Calculated properties

Crystal; Space group; System; Theory; Remark; Result; measured
AlGaN₄Y₂; #156; at 3 GPa; HSE06@PBE; -; calculated band gap 2.28 eV; -
ideal β-cristobalite GeO₂; -; -1% biaxial strain in the (110) plane; rigid-ion Morse (force field); -; mean atomic volume 20.6 Å³/atom; unstrained GeO2 (P42/mnm): volume = 9.21 Å³/atom (diffraction)
Rh; -; -; DFT-PBE; -; "total DOS at the Fermi energy 1.352 states/eV per atom; Fermi-surface average of vF 5.967 10⁵ m/s; polycrystalline shear modulus in the Voigt-Reuss-Hill approximation 155.4 GPa; VRH-averaged elastic modulus E 388.2 GPa; elastic tensor component C11 415.1 GPa; elastic tensor component C12 179.5 GPa"; shear modulus = 147.1 GPa (fcc), Young's modulus = 378.93 GPa (A1), C11 = 413 GPa (single crystal), C12 = 194 GPa (single crystal)
FeNi; P4/mmm; on the lattice of FePt; BLYP; -; magnetization M 1.75 Bohr magnetons per atom; unstrained FeNi (alloy, Fm-3m): saturation moment per atom = 1.64 μB (magnetic induction)
C₂Ca₃Sn₂Zr₃; #115; -; DFT-PBEsol; -; density of electronic states g(E) within roughly 0.2 eV on either side of the Fermi level 0.501 states/eV per atom; -
Ba₂CdHgO₄; #123; -; DFT-PBEsol; -; ΔHf -1.65 eV atom⁻¹; -
MgSe₃Zn₂; #156; -; HSE06@PBE; -; calculated band gap 2.54 eV; -
rhombohedral Sb₂Se₃; #166; -; vdW-DF-cx; -; ΔHf -0.30 eV atom⁻¹; Sb2Se3 (orthorhombic, Pnma): formation enthalpy = -127.6 kJ/mol (298 K)
As₄BaLaPd₄; #12; -; DFT-PBEsol; -; mean atomic volume 19.7 Å³/atom; -
In₃O₆Sc; #146; -; PW91; -; calculated band gap 2.27 eV; -
O3-type CrNaO₂; -; -; DFT-PBEsol; not the ground state; "hole conductivity effective mass (directional harmonic mean) 3.922 mₑ; highest spin magnetic moment among all atomic sites 2.827 Bohr magnetons"; -
PbSe; #225; on the lattice of BaSe; DFT-PBE; -; bulk modulus 15 GPa; PbSe (rock salt, Fm-3m): bulk modulus = 47.9 GPa (298 K, high-pressure neutron powder diffraction)